| crystal | space group | system | functional | result | observed |
|---|---|---|---|---|---|
| MAX-phase GaNb₂C | - | (112̄0) plane strained biaxially by +2.4% | WC | electronic density of states near the Fermi level (within about 0.2 eV) 0.450 states/eV per atom; strain energy 17.59 meV/atom; half-trace of the in-plane stress tensor (compression negative) 8.185 GPa | - |
| body-centered tetragonal In | - | - | vdW-DF-C09 | electronic density of states near the Fermi level (within about 0.2 eV) 0.419 states/eV per atom; mean Fermi speed 15.76 10⁵ m/s; polarization-averaged intraband plasma energy 10.32 eV; ħω_p,ab 10.34 eV; free-carrier plasma energy in the c direction 10.29 eV; bulk resistivity × MFP, directional mean 7.465 10⁻¹⁶ Ω m² | plasma energy 10.9 eV (unrestricted Drude plus two-Lorentz fit) |
| NiCoO2 | R-3m | - | PBEsol+SOC | electronic density of states near the Fermi level (within about 0.2 eV) 0.552 states/eV per atom | - |
| Cd₃Ni₂ | No. 164 | - | GGA-PBEsol | electronic density of states near the Fermi level (within about 0.2 eV) 0.578 states/eV per atom; VRH shear modulus G 26.56 GPa; VRH Young's modulus 73.32 GPa; stiffness matrix element C11 137.8 GPa; stiffness matrix element C12 98.53 GPa; stiffness matrix element C13 65.07 GPa | - |
| InPtCu₂ | No. 139 | same cell size and shape as Rh₂PtIn | LDA | electronic density of states near the Fermi level (within about 0.2 eV) 0.350 states/eV per atom; mean Fermi speed 9.953 10⁵ m/s | - |
| GaAl3N2As2 | P3m1 | - | TM | electronic density of states near the Fermi level (within about 0.2 eV) 0.082 states/eV per atom | - |
| AlCu₂Hf | No. 194 | same cell size and shape as TiCu₂Al | r2SCAN-L | electronic density of states near the Fermi level (within about 0.2 eV) 0.286 states/eV per atom | - |
| HfZr2O | Cmmm | - | AM05 | electronic density of states near the Fermi level (within about 0.2 eV) 0.419 states/eV per atom; mean Fermi speed 4.362 10⁵ m/s | - |
| PtNi | No. 166 | - | r²SCAN | electronic density of states near the Fermi level (within about 0.2 eV) 1.079 states/eV per atom; mean Fermi speed 3.809 10⁵ m/s; spin polarisation of the electronic states near the Fermi level -65.03 %; largest single-site spin moment (m_max) 0.940 Bohr magnetons | Ni0.5Pt0.5 (alloy, Fm-3m): ordered moment 0.28 μB (for Ni, magnetic diffuse neutron scattering) |
| InAgCa₂ | No. 123 | - | HSE06 | electronic density of states near the Fermi level (within about 0.2 eV) 0.489 states/eV per atom | - |
| Zn₄YCa | No. 71 | - | vdW-DF3-opt2 | electronic density of states near the Fermi level (within about 0.2 eV) 0.587 states/eV per atom | - |
| W₃Ta₂ | No. 166 | - | OFR2 | electronic density of states near the Fermi level (within about 0.2 eV) 0.525 states/eV per atom | - |
| MnTa₃ | No. 123 | - | GGA-PBEsol | electronic density of states near the Fermi level (within about 0.2 eV) 0.981 states/eV per atom; mean Fermi speed 4.577 10⁵ m/s; VRH shear modulus G 63.76 GPa; VRH Young's modulus 174.7 GPa; stiffness matrix element C11 299.8 GPa; stiffness matrix element C12 204.4 GPa | - |
| Al₃RuHf₂ | No. 166 | - | r²SCAN | electronic density of states near the Fermi level (within about 0.2 eV) 0.728 states/eV per atom; polarization-averaged intraband plasma energy 4.029 eV; ħω_p,ab 3.865 eV; free-carrier plasma energy in the c direction 4.339 eV; bulk resistivity × MFP, directional mean 12.42 10⁻¹⁶ Ω m²; ρλ figure of merit for basal-plane transport 13.47 10⁻¹⁶ Ω m² | - |
| IrB | No. 187 | - | PBEsol+SOC | electronic density of states near the Fermi level (within about 0.2 eV) 0.390 states/eV per atom; mean Fermi speed 4.074 10⁵ m/s | - |
| AlGaLa | No. 187 | - | HSE06 | electronic density of states near the Fermi level (within about 0.2 eV) 0.432 states/eV per atom; mean Fermi speed 5.971 10⁵ m/s; VRH shear modulus G 56.11 GPa; VRH Young's modulus 132.1 GPa; stiffness matrix element C11 162.5 GPa; stiffness matrix element C12 37.16 GPa | - |